First-principles data

[PET-OMat-S (machine-learned potential)] ScTiPd [P-62m]: elastic modulus C44 = 39.56 GPa, ν (Hill average) = 0.391, speed of sound (longitudinal, polycrystalline) = 4.835 km/s, polycrystalline transverse sound velocity = 2.046 km/s, Debye temperature from elastic constants = 258.4 K
[r2SCAN] Y2Mn3CoSi4 [P-4m2]: average volume per atom = 15.6 Å³ per atom
[LDA] α-PbO, uniaxially strained by +2% along [110]: average volume per atom = 18.9 Å³ per atom; vs measured: unstrained PbO (P4/nmm): volume = 19.63 Å³/atom (78 K, diffraction)
[PBEsol] BeHg2Zn2S5 [C222_1]: calculated direct band gap = 0.782 eV
[LDA] IrSn2 [Fm-3m]: average volume per atom = 21.0 Å³ per atom; vs measured: volume = 21.22 Å³/atom (diffraction)
[PET-OMat-S (machine-learned potential)] BaCu2P2 [P4/nmm]: softest optical mode frequency at q = 0 (negative if unstable) = 68.44 cm^-1
[r2SCAN] SrAsH [R3m], (0001) in-plane biaxial strain of -1.5%: calculated direct band gap = 1.881 eV
[PBEsol] Ir7RhNi2 [P3m1]: calculated VBM–CBM gap = 0.00 eV